Calculated properties

- NbAs (space group I4_1md), lattice parameters set to NbP values: DFT (r2SCAN) arithmetic mean of the Voigt and Reuss shear moduli 97.01 GPa, Hill-averaged Young's modulus 258.3 GPa, elastic tensor component C11 395.0 GPa, elastic tensor component C12 225.7 GPa, elastic tensor component C13 192.8 GPa, elastic tensor component C33 312.2 GPa
- Fe6Ru (space group C2/m): PET-OMat-S (machine-learned potential) lowest zone-centre optic mode frequency (negative when imaginary) 107.8 1/cm
- InSbTe3 (space group Cm): DFT (PBEsol) computed band-gap energy 0.19 eV
- CoZnOTe (space group P3m1): CHGNet 0.3.0 (machine-learned potential) (remark: without LO-TO splitting) highest optical phonon frequency at Γ 383 1/cm
- Pb2AlIr3I2 (space group Imm2): rev-vdW-DF2 formation energy 0.08 eV/atom
- thortveitite-type In2Ge2O7 (space group C2/m), -1% uniaxial strain along [001]: DFT (PBEsol) strain energy 0.599 meV/atom, σ_uniaxial (tensile > 0) -1.307 GPa
- YLaO3 (space group P3m1): DFT (PBE) (remark: doubtful) harmonic mean of the directional hole effective masses 1.191 m₀
- NbVS4, atomically thin sheet: hybrid DFT (HSE06) maximum atom-resolved spin moment 1.489 μB
- KLaHfTiO6 (space group F-43m): WC (remark: doubtful: it includes the strain energy of another functional's geometry) formation energy -3.37 eV/atom
- Al4NiPd2Co (space group I4mm): optB88-vdW electronic density of states near the Fermi level (within about 0.2 eV) 0.517 states/eV per atom, near-E_F spin polarization -7.37 %, maximum atom-resolved spin moment 0.340 μB
- 15R-SiC: PW91 cell volume per atom 10.7 Å3/atom [lab value: SiC (P3m1): volume 10.33 Å³/atom (diffraction)]
- NbLaPb2O6 (space group C2/m), -0.5% equibiaxial strain in (010): MACE-MPA-0 (machine-learned potential) cell volume per atom 15.8 Å3/atom
- Cd4CsP3 (space group R-3m): PET-OMat-S (machine-learned potential) cell volume per atom 27.0 Å3/atom
- Zn5CdOTe5 (space group P3m1): r²SCAN+D3(BJ) formation energy -0.50 eV/atom
- Sr2CaTi2O7 (space group I4mm), +0.75% shear strain between [001] and [110]: DFT (PBE) (remark: doubtful: the cells may differ in a second way, such as a distortion that only some of them made, so their differences needn't come from the stated change) average electron effective mass 0.65 m₀
- rock salt ScN, uniaxial ε_[001] = +1.5%, ε_⊥ = 0: DFT (PBEsol) average distance from each atom to its closest neighbor 2.236 Å, minimum distance from Sc to its nearest neighbors 2.236 Å, longest Sc bond length in the first coordination shell 2.270 Å
- NbTaO4 (space group P-42_1m): LAK electronic density of states near the Fermi level (within about 0.4 eV) 0.382 states/eV per atom
- Ga3AlIn4P6As2 (space group Pm), (001) in-plane biaxial strain of -2.4%, no out-of-plane cell relaxation: DFT (PBE) average distance from each atom to its closest neighbor 2.434 Å, minimum distance from Ga to its nearest neighbors 2.359 Å, longest Ga bond length in the first coordination shell 2.421 Å
- CuAu-ordered Ga2SbAs (space group P-4m2), (110) in-plane biaxial strain of +1.6%, no out-of-plane cell relaxation: DFT (PBE) lowest zone-centre optic mode frequency (negative when imaginary) 63.03 1/cm
- ZnCaNI (space group R3m): DFT (PBE) cell volume per atom 19.9 Å3/atom
- LiPO3 (space group R3m): rev-vdW-DF2 formation energy -2.08 eV/atom [lab value: LiPO3 (monoclinic, P2/c): formation enthalpy -1254.8 kJ/mol (298 K)]
- Ga2In2N3As (space group P3m1), at 3 GPa: optB88-vdW (remark: doubtful: the k-mesh, or the interpolation on it, may be too coarse) electronic density of states near the Fermi level (within about 0.2 eV) 0.201 states/eV per atom
- ZrVSi2 (space group R-3m): PET-MAD-S 1.6 (machine-learned potential) (remark: doubtful: it relaxed to a cell whose proportions differ from the given one's by over 8%) elastic tensor component C44 118.4 GPa, ν_VRH 0.246, longitudinal acoustic velocity (polycrystalline average) 7.009 km s⁻¹, isotropic aggregate V_S 4.067 km s⁻¹, Debye temperature derived from elastic moduli 525.0 K
- HfMgO3 (space group Cmce): LAK computed band-gap energy 4.02 eV
- InBiTe3, atomically thin sheet: r²SCAN+D3(BJ) computed band-gap energy 0.75 eV
- Sn2ZrBa3O9 (space group P4/mmm): PET-OMat-S (machine-learned potential) cell volume per atom 14.9 Å3/atom
- Pt3Cs2S2Se2 (space group Fmm2), -1% equibiaxial strain in (001): DFT (PBEsol) (remark: doubtful) average electron effective mass 0.95 m₀
- In2NAs (space group P3m1), +1.5% equibiaxial strain in (0001): DFT (PBE) computed band-gap energy 0.00 eV
- Mo3W4Ta (space group Cmmm): PET-OMat-S (machine-learned potential) bulk modulus K 264 GPa
- C (space group Fd-3m): DFT-LDA computed lowest direct bandgap 5.535 eV [lab value: smallest direct gap 7.06 eV (extrapolated to 0 K, by spectroscopic ellipsometry, on type IIa diamond, or 7.14 eV by another analysis of the spectra)]
- Ti2PdPt (space group Pmm2): MACE-MPA-0 (machine-learned potential) arithmetic mean of the Voigt and Reuss shear moduli 39.84 GPa, Hill-averaged Young's modulus 110.7 GPa, ν_VRH 0.390, longitudinal acoustic velocity (polycrystalline average) 4.568 km s⁻¹, isotropic aggregate V_S 1.941 km s⁻¹, Debye temperature derived from elastic moduli 261.4 K
- CrZnF5 (space group C2/c): DFT (r2SCAN) net magnetic moment μ 0.00 μ_B/atom